DFT (r2SCAN) run on Ba2Mg4Cu2ZnCd (P4mm) finished: ρ_calc = 4.374 g/cm^3, mean nearest-neighbor separation = 2.909 Å, a-axis lattice constant = 4.516 Å, unit-cell edge length c = 25.19 Å, avg. NN distance at the Cu site (5 neighbors) = 2.790 Å
DFT (r2SCAN) run on Zr2CrHf2Mn (Cmcm, No. 63) finished: atomic volume = 18.6 Å³/atom
DFT (PBEsol) run on Pb2ZrSnO6 (P4/mmm) finished: threshold energy for strong absorption (10 per micrometer) = 3.425 eV, 589 nm reflectivity = 22.60 %, n at 589 nm = 2.812, k at 589 nm = 0.000, n at 193 nm = 1.996, k at 193 nm = 2.145
HISS run on Pd2NiSn4 (R-3m, No. 166), +1.5% uniaxial deformation along [1-100] finished: calculated E_gap = 0.00 eV
r²SCAN+D3(BJ) run on HfSnTe4 (P-3m1, No. 164), pressurized to 8 GPa finished: atomic volume = 26.6 Å³/atom
DFT (LDA) run on Ba2RuHgO6 (Fm-3m) finished: net magnetization = 0.20 μB/atom
BEEF-vdW run on SrAuIn2Ge (I4mm, No. 107) finished: E_f = -0.42 eV per atom
MACE-MPA-0 (machine-learned potential) run on Co6Ga2Al (C2/m, No. 12) finished: E_f = -0.13 eV per atom
DFT (PBEsol) run on Pd3AgCu4In4 (P3m1, No. 156) finished: atomic volume = 15.7 Å³/atom
DFT (PBEsol) run on CsRbPtH4 (I-4m2), -1% uniaxial strain along [100] finished: E_strain = 0.069 meV/atom, σ (uniaxial, tension positive) = -0.102 GPa
hybrid DFT (HSE06) run on Cr2B3 (Cmcm, No. 63) finished: electronic density of states near the Fermi level (within about 0.2 eV) = 0.321 states/eV per atom
HLE17 run on Y2CoReCSi2 (Cm, No. 8), with the lattice vectors of Y2CoMnCSi2 finished: calculated E_gap = 0.00 eV
AM05 run on HfWO5 (C2/m, No. 12), -0.5% uniaxial deformation along [001] finished: atomic volume = 14.1 Å³/atom
hybrid DFT (HSE06) run on Pd6NiBi (P4/mmm, No. 123) (remark: doubtful) finished: E_f = -0.30 eV per atom
MACE-MPA-0 (machine-learned potential) run on WPt5 (P4/mmm, No. 123), pressurized to 15 GPa finished: atomic volume = 14.9 Å³/atom
DFT (PBEsol) run on PtCu6Tl (P-6m2) finished: E_f = 0.04 eV per atom
DFT (LDA) run on MgPd5Al4 (P4/mmm, No. 123), under biaxial strain of -2% in the (100) plane finished: calculated E_gap = 0.00 eV
MS0 run on Ag5Al6 (Immm, No. 71), pressurized to 3 GPa finished: electronic density of states near the Fermi level (within about 0.4 eV) = 0.296 states/eV per atom
DFT (PBEsol) run on K2MnBr4 (I4/mmm, No. 139) (remark: not the ground state) finished: bulk modulus K = 20 GPa
TM run on TaAg8 (I4/mmm, No. 139) finished: electronic density of states near the Fermi level (within about 0.2 eV) = 0.407 states/eV per atom
hybrid DFT (HSE06) run on ScPb2TaO6 (I4/m, No. 87), pressurized to 6 GPa finished: atomic volume = 12.9 Å³/atom
DFT (LDA) run on Fe6ZrGe4 (R-3m), spins parallel finished: atomic volume = 12.4 Å³/atom
PET-MAD-S 1.6 (machine-learned potential) run on Cs4Ag2PAs (Amm2, No. 38), under biaxial strain of -1.6% in the (100) plane finished: E_strain = 1.892 meV/atom, average in-plane stress (σxx + σyy)/2 (tensile > 0) = -0.544 GPa
DFT (PBEsol) run on CdCoF5 (Immm, No. 71), sheared by +3.6% between the [010] and [001] axes finished: electronic density of states near the Fermi level (within about 0.2 eV) = 0.685 states/eV per atom, highest spin moment of any atom = 2.978 μ_B, E_strain = 0.232 meV/atom, shear stress = 0.252 GPa
DFT (LDA) run on BaZnAlGa2 (Imm2, No. 44) finished: electronic density of states near the Fermi level (within about 0.2 eV) = 0.345 states/eV per atom
rVV10 run on C14H8S2 (P21/c) finished: atomic volume = 10.8 Å³/atom
r²SCAN-L run on Ni5AuIn2 (I4/mmm, No. 139), with the lattice vectors of CoNi5In2 finished: electronic density of states near the Fermi level (within about 0.2 eV) = 0.750 states/eV per atom, near-EF spin polarization = -40.94 %, highest spin moment of any atom = 0.189 μ_B
QSGW run on AlAsSSe3 (P1), -0.8% uniaxial strain along [010] finished: calculated Eg (direct) = 3.072 eV
r²SCAN+rVV10 run on cubic double perovskite Sr2ZnWO6 finished: atomic volume = 12.5 Å³/atom; vs measured: volume = 12.59 Å³/atom (diffraction)
DFT (LDA) run on TiNbCo5Ni (Pmm2, No. 25) (remark: doubtful) finished: atomic volume = 11.0 Å³/atom
DFT (r2SCAN) run on Zr2BAs (Cmcm, No. 63) finished: atomic volume = 16.9 Å³/atom
vdW-DF-cx run on C6H16I2N2Pd (C2/c, No. 15), pressurized to 3 GPa finished: calculated E_gap = 1.58 eV